First-principles data

melilite-type MgO₇Si₂Sr₂, single point on the r2SCAN geometry; DD-RSH-CAM with spin-orbit coupling; calculated smallest direct band-gap energy Eg,dir: 9.03 eV
CuGeLa₃Se₇ [P6₃]; BEEF-vdW; average volume per atom: 26.6 Å3/atom; vs experimental value: volume 25.46 Å³/atom (diffraction)
rock-salt IK; HSE06+D3; incompressibility: 15 GPa; vs experimental value: bulk modulus 11.7 GPa (NaCl structure, 298 K, adiabatic)
BaO₅Y₂Zn [Pnma]; r2SCAN0 (remark: of the electrons alone, at long wavelengths); index of refraction (n): 1.95; birefringence: 0.0162
SrMgSnSe4 [Fdd2]; vdW-DF-cx; unit-cell edge length a: 21.626 angstrom; b lattice parameter: 21.849 angstrom; unit cell dimension c: 13.405 angstrom; vs experimental value: a = 21.76, b = 21.858, c = 13.406 Å (293 K, diffraction, on the paper's own axes)
dwornikite (NiSO₄·H₂O); vdW-DF-cx; aggregate shear modulus: 33.8 GPa; isotropic Young's modulus: 87.2 GPa; orientation-averaged Poisson's ratio: 0.291; elastic modulus C11: 174 GPa; elastic modulus C12: 71.1 GPa; elastic modulus C13: 42.1 GPa
wurtzite ZnS [P63mc]; DFT-LDA; aggregate shear modulus: 36.7 GPa; isotropic Young's modulus: 96.5 GPa; orientation-averaged Poisson's ratio: 0.313; elastic modulus C11: 138 GPa; elastic modulus C12: 65.5 GPa; elastic modulus C13: 51.1 GPa; vs experimental value: shear modulus 33.3 GPa (single crystal), Young's modulus 87.3 GPa (single crystal), Poisson's ratio 0.31 (single crystal), C11 131.2 GPa, C12 66.3 GPa, C13 50.9 GPa
chalcopyrite P₂SiZn; hybrid DFT (HSE06); average volume per atom: 19.1 Å3/atom
B₆Ca₁₀Ge₁₆O₅₁ [Pba2]; r2SCAN+D3; average volume per atom: 11.2 Å3/atom
Fe2GeO4 [Fd-3m], on the r2SCAN+U structure; HISS; calculated smallest direct band-gap energy Eg,dir: 3.57 eV; vs experimental value: optical gap 2.3 eV (spinel, single crystal, approximate, optical absorption edge)
Sr2Nb2O7 [Cmc21], on the r2SCAN+rVV10 structure; DFT (r2SCAN) (remark: of the electrons alone, at long wavelengths); index of refraction (n): 2.09; birefringence: 0.127; vs experimental value: refractive index 2.06 (at 589 nm, least principal value)
C₂NiY [Amm2]; HSEsol; formation energy from the elements: -0.45 eV/atom
2D layered perovskite Cs₃I₉Sb₂; r2SCAN+rVV10, corrected for spin-orbit coupling; formation energy from the elements: -1.02 eV/atom
C15 NbCo2 [Fd-3m]; BEEF-vdW; spin contribution to the Nb magnetic moment: 0.05 Bohr magnetons; spin contribution to the Co magnetic moment: 0.41 Bohr magnetons
gray As; r2SCANh (remark: it relaxed far from the starting structure); calculated band gap: 1.05 eV; vs experimental value: As (amorphous): band gap 1.18 eV (300 K)
Magnéli phase O₂₉W₁₀; HSE06+D3; average volume per atom: 13.5 Å3/atom; vs experimental value: volume 13.67 Å³/atom (diffraction)
Ba₃Ho₂P₄S₁₆ [Pbcn]; DFT (PBE); average volume per atom: 25.8 Å3/atom; vs experimental value: volume 24.58 Å³/atom (293 K, diffraction)
Bi₄Ce₃Pd₃ [I4̄3d]; LAK; unit-cell edge length a: 10.243 angstrom; vs experimental value: a = 10.058 Å (cubic Y3Sb4Au3 type, XRD)
berthierite (FeSb2S4) [Pnma]; DFT (PBE); spin contribution to the Fe magnetic moment: 0.00 Bohr magnetons
rock-salt BrNa; r2SCAN+D4; low-frequency dielectric constant: 5.9; vs experimental value: static permittivity 6.4 (NaCl type, infrared reflectivity oscillator fit)
grossular garnet Al₂Ca₃O₁₂Si₃; DFT (r2SCAN); unit-cell edge length a: 11.839 angstrom; vs experimental value: a = 11.867 Å (grossular (garnet))
monoclinic Cu₂GeS₃ [Cc]; rVV10; longitudinal sound speed cl: 5.15 km/s; transverse sound speed cT: 2.71 km/s; T_Debye: 333 K; vs experimental value: longitudinal speed of sound 5.66 km/s (298 K, ultrasonic), Debye temperature 254 K (300 K)
Ba2B10O17 [P-1]; hybrid DFT (HSE06) (remark: it relaxed far from the starting structure); calculated smallest direct band-gap energy Eg,dir: 7.53 eV
wolframite-type InNbO₄; revPBE+D3; average volume per atom: 12.2 Å3/atom; vs experimental value: volume 11.96 Å³/atom (diffraction)